{"compound": "Au", "method": "LAK", "bulk modulus [GPa]": 98, "observed": "bulk modulus = 173 GPa"}
{"compound": "CdCl2-type NiI2", "method": "BLYP", "remark": "it relaxed far from the starting structure", "computed band gap [eV]": 0.52, "observed": "band gap = 1.4 eV (300 K, photocurrent spectroscopy)"}